First-principles data

Ce2ZrO6 (P-3m1); PBEsol; lowest q = 0 optical phonon frequency ν_opt (minus sign if imaginary): 76.74 1/cm; mean high-frequency relative permittivity: 7.278; directionally averaged long-wavelength refractive index: 2.698
ZrNiAs (Cmcm); r2SCAN+D3(BJ); cell volume per atom: 16.6 Å3/atom
TiPt7 (Fm-3m); PET-OMat-S (machine-learned potential); speed of sound (longitudinal, polycrystalline): 4.133 km s⁻¹; transverse wave speed cT in a polycrystalline solid: 1.895 km s⁻¹; Debye temperature from elastic constants: 254.9 K
zincblende CdS; r2SCAN; cell volume per atom: 25.4 Å3/atom [measured: volume 24.81 Å³/atom (diffraction)]
rhombohedral Li2CaMgI6 (R3, no. 146); vdW-DF; harmonic average of the effective mass of holes over crystal directions: 0.845 m_0
Hf3B2N (P-3m1); PBEsol; cell volume per atom: 12.8 Å3/atom
tetragonal ordered MgS0.25Se0.5Te0.25 (I-42m, no. 121); PBEsol; harmonic average of the effective mass of holes over crystal directions: 0.635 m_0
cubic double perovskite Ba2UZnO6; PBEsol; εs: 24.7
Mn2RuIn (F-43m); PBEsol+DMFT; largest persistent d-electron local moment in the paramagnet: 3.475 Bohr magnetons; max. d-shell μ_inst: 3.662 Bohr magnetons
1T-TiSeS (P3m1); LDA (VWN); density of states within about 0.2 eV of the Fermi energy: 0.269 states/eV per atom; average Fermi velocity: 3.204 10⁵ m/s
tetragonal Ba2CoAgN (P4/mmm, no. 123); PET-OMat-S (machine-learned potential); G_Hill: 25.86 GPa; Young's modulus E in the Hill approximation: 67.31 GPa; C11: 96.10 GPa; C12: 22.31 GPa; C13: 22.64 GPa; C33: 210.4 GPa
cubic LaNbCo4 (F-43m, no. 216); RPA@r2SCAN; ΔEf: 0.19 eV per atom